Calculated properties

vdW-DF-C09 run on SrTl₂O₂ [R-3m, No. 166] finished: volume = 20.5 Å^3/atom
mBEEF run on FeMnNi [I4mm, No. 107], same cell size and shape as FePdNi finished: theoretical VBM–CBM gap = 0.00 eV
HISS run on Ca2Cu [I4/mmm] finished: average Fermi velocity = 5.243 10⁵ m/s
DFT-r2SCAN run on B4P2AsSb [Pmm2], at 15 GPa finished: lowest zone-centre optic mode frequency (negative when imaginary) = 142.3 cm⁻¹, lattice thermal conductivity (κxx + κyy + κzz)/3 at 300 K = 265.9 W/m·K, lattice thermal conductivity (κxx + κyy + κzz)/3 at 300 K with one isotope per element = 327.7 W/m·K
DFT-PBEsol run on InAlP2 [I-42d], +3% biaxial strain in the (001) plane, other dimensions held (remark: without LO-TO splitting) finished: highest optical phonon frequency at Γ = 399 cm⁻¹
vdW-DF3-opt1 run on K₂LaAgI₆ [P-3m1, No. 164] finished: hole effective mass (harmonic mean over directions) = 0.946 m0
DFT-PBEsol run on CaZn₂As₂ [P-3m1, No. 164], -3% (0001) biaxial strain, out-of-plane dimension fixed finished: hole effective mass (harmonic mean over directions) = 0.155 m0, strain-induced change in total energy = 22.36 meV/atom, average in-plane stress (tensile positive) = -6.095 GPa
rVV10 run on Th₃S₃H₃IBr₂ [Cm, No. 8] finished: formation energy per atom = -1.63 eV atom⁻¹
DFT-r2SCAN run on SnSiGe2 [P3m1], at 1.5 GPa finished: volume change = -2.139 %
DFT-r2SCAN run on CaMn₂Sb₂ [P2₁/m, No. 11], same cell size and shape as CaMn₂Bi₂ finished: density of states N(E) averaged over approximately EF ± 0.2 eV = 0.356 states/eV per atom, DOS spin polarization near EF = 41.42 %, largest local magnetic moment (spin contribution) = 4.381 μB; vs experiment: unstrained CaMn2Sb2 (P-3m1): ordered moment 3.46 μB (for Mn, neutron diffraction)
DFT-r2SCAN run on Ru₂CuAl₃ [P4/mmm, No. 123] finished: cell parameter a = 3.039 Å, c = 8.583 Å, density = 7.263 g/cc, average distance from each atom to its closest neighbor = 2.544 Å, avg. distance from Ru to its 14 NNs = 2.747 Å
PET-OMat-S (machine-learned potential) run on InGaPSb [P3m1, No. 156], -3% (0001) biaxial strain, out-of-plane dimension fixed finished: strain-induced change in total energy = 15.53 meV/atom, average in-plane stress (tensile positive) = -3.071 GPa
DFT-r2SCAN run on BaPdSiGe2 [I4mm] finished: intrinsic resistivity at 300 K = 21.3 uOhm cm
TM run on CuAl2-type AgIn₂, -4.5% (110) biaxial strain, out-of-plane dimension fixed finished: density of states N(E) averaged over approximately EF ± 0.2 eV = 0.355 states/eV per atom, strain-induced change in total energy = 46.30 meV/atom, average in-plane stress (tensile positive) = -8.859 GPa
DFT-PBEsol run on Zr2NbAg [P4/mmm] finished: Debye temperature from elastic constants = 260.0 K
SOGGA run on kesterite Ag₂ZnSnTe₄ (remark: doubtful: the gap is so narrow that the bands may be crossed or inverted) finished: theoretical VBM–CBM gap = 0.04 eV
DFT-r2SCAN run on PbCdSn2Se4 [P2/m] finished: formation energy per atom = -0.52 eV atom⁻¹
DFT-PBEsol run on tin(IV) oxide [C2/m, No. 12] (remark: without LO-TO splitting) finished: highest optical phonon frequency at Γ = 724 cm⁻¹; vs experiment: SnO2 (rutile, P42/mnm): highest zone-centre phonon 777 cm⁻¹ (single crystal, B2g mode)
BEEF-vdW run on 1:2 ordered perovskite barium calcium tantalate finished: volume = 15.2 Å^3/atom
DFT-PBEsol run on YLaAl₂Si₂ [P-3m1, No. 164] finished: ρ × λ parallel to the c axis = 45.01 10⁻¹⁶ Ω m², ν_VRH = 0.214, longitudinal sound speed in the polycrystalline material = 6.090 km/s, speed of sound (shear waves, polycrystal) = 3.675 km/s, Debye temperature from elastic constants = 439.1 K
r²SCAN+rVV10 run on YPd₆Ga [P4/mmm, No. 123] finished: density of states N(E) averaged over approximately EF ± 0.2 eV = 0.641 states/eV per atom
DFT-PBEsol run on NaCdP [F-43m, No. 216] finished: lowest zone-centre optic mode frequency (negative when imaginary) = 161.2 cm⁻¹, lattice thermal conductivity (κxx + κyy + κzz)/3 at 300 K = 3.419 W/m·K, lattice thermal conductivity (κxx + κyy + κzz)/3 at 300 K with one isotope per element = 3.452 W/m·K
SCAN run on PtCo₃Al₄ [P4/mmm, No. 123] finished: density of states N(E) averaged over approximately EF ± 0.2 eV = 0.279 states/eV per atom
PBEsol+D3(BJ) run on CaAgP [P6₃/mmc, No. 194] finished: volume = 19.1 Å^3/atom; vs experiment: CaAgP (P-62m): volume 19.93 Å³/atom (diffraction)